Q: What does PBEsol give for Fe2MnNi [R-3m, rhombohedral] (remark: doubtful)?
A: The total magnetic moment per atom is 0.62 μB per atom.

Q: What does r2SCAN give for C2N2NbV3 [Pmm2, orthorhombic]?
A: The total magnetic moment per atom is 0.15 μB per atom.

Q: What does PBEsol give for NiPt4 [C2/m, monoclinic]?
A: The total magnetic moment per atom is 0.29 μB per atom.

Task: estimate the HSE06 result for Au2CrO2 [P-3m1, trigonal] (ε_biax = +0.5% in the (0001) plane) (remark: doubtful: the k-mesh, or the interpolation on it, may be too coarse).
Answer: total magnetic moment per atom 0.59 μB per atom

Task: estimate the N12-SX result for CoF6Sn [R-3, rhombohedral].
Answer: total magnetic moment per atom 0.38 μB per atom

Q: What does LDA give for CrCuSe4 [P2/m, monoclinic]?
A: The total magnetic moment per atom is 0.00 μB per atom.

Task: estimate the LDA result for MnCr2Se4 [P-1] (-3% biaxial strain in the (001) plane, other dimensions held).
Answer: total magnetic moment per atom 0.00 μB per atom

Q: What does r2SCAN give for Cu7Co [Fm-3m] (remark: not the ground state)?
A: The total magnetic moment per atom is 0.23 μB per atom.

Q: What does r²SCAN+rVV10 give for Cd2Cl5IMn [Cm, monoclinic]?
A: The total magnetic moment per atom is 0.56 μB per atom.

Q: What does PBEsol give for GaMnRh2 [Fm-3m, cubic] (-1.5% uniaxial deformation along [001])?
A: The total magnetic moment per atom is 1.02 μB per atom.

Task: estimate the PBEsol+SOC result for EuScZn4 [Pmmm, orthorhombic].
Answer: total magnetic moment per atom 1.15 μB per atom

Q: What does PBEsol give for SrCr2C2 [I4/mmm] (+1% biaxial strain in the (001) plane)?
A: The total magnetic moment per atom is 0.00 μB per atom.

Task: estimate the rev-vdW-DF2 result for F6MnW [R-3, rhombohedral].
Answer: total magnetic moment per atom 0.38 μB per atom

Task: estimate the r²SCAN+rVV10 result for orthorhombic copper germanate (ε_biax = +1% in the (001) plane, all other strains zero) (remark: not the ground state).
Answer: total magnetic moment per atom 0.20 μB per atom

Task: estimate the PBEsol result for ordered Zr0.5Ti1.5FeAl3 [R3m, rhombohedral].
Answer: total magnetic moment per atom 0.22 μB per atom

Task: estimate the HSE06 result for MoTeS4 [P2/m] (+2% biaxial strain in the (100) plane).
Answer: total magnetic moment per atom 0.33 μB per atom

Q: What does PBEsol+SOC give for Ag4Co [I4/m, tetragonal]?
A: The total magnetic moment per atom is 0.33 μB per atom.

Task: estimate the r2SCAN result for LuCr2Si2 [I4/mmm].
Answer: total magnetic moment per atom 0.00 μB per atom

Q: What does LDA give for copper(II) molybdate-III [P-1, triclinic] (ε_biax = -3% in the (010) plane) (remark: not the ground state)?
A: The total magnetic moment per atom is 0.00 μB per atom.

Q: What does PBEsol give for LaMn2O6 [P-31m, trigonal]?
A: The total magnetic moment per atom is 0.56 μB per atom.

Task: estimate the HSE06 result for CuF6Ge [P-1, triclinic] (ε_biax = -1% in the (001) plane).
Answer: total magnetic moment per atom 0.12 μB per atom

Task: estimate the LDA result for YTiInGa [F-43m] (on the lattice of YScInGa).
Answer: total magnetic moment per atom 0.18 μB per atom

Task: estimate the r2SCAN result for ErKPo2 [P63/mmc, hexagonal].
Answer: total magnetic moment per atom 0.70 μB per atom

Q: What does vdW-DF-cx give for BaSr2NiO4 [C2/c]?
A: The total magnetic moment per atom is 0.25 μB per atom.

Q: What does HSE06 give for tetragonal perovskite SRO [I4/mcm, tetragonal] (-1% uniaxial deformation along [001])?
A: The total magnetic moment per atom is 0.40 μB per atom.
Experiment gives unstrained SrRuO3 (orthorhombic distorted perovskite (GdFeO3 type), Pnma) a saturation moment per atom of 0.28 μB (high-field magnetization).

Q: What does r2SCAN give for CoErZn [Imma, orthorhombic] (remark: doubtful: it relaxed to a cell whose proportions differ from the given one's by over 8%)?
A: The total magnetic moment per atom is 1.41 μB per atom.

Q: What does PBEsol give for AuNb2V [Ama2, orthorhombic]?
A: The total magnetic moment per atom is 0.26 μB per atom.

Q: What does HSE06 give for MoO4Y [C2/c, monoclinic]?
A: The total magnetic moment per atom is 0.17 μB per atom.

Q: What does HSEsol give for FePdPtTa [I-4m2, tetragonal] (ε_biax = +2% in the (001) plane, all other strains zero)?
A: The total magnetic moment per atom is 0.55 μB per atom.

Task: estimate the r²SCAN+D3(BJ) result for BaIr [R-3m, rhombohedral] (at p = 2 GPa) (remark: doubtful).
Answer: total magnetic moment per atom 0.45 μB per atom

Q: What does HSE06 give for F2LiMn3S4 [P-3m1, trigonal]?
A: The total magnetic moment per atom is 1.20 μB per atom.

Task: estimate the PBEsol result for NiRh2V [P4/mmm, tetragonal] (at the lattice parameters of TiRh2Ni).
Answer: total magnetic moment per atom 0.00 μB per atom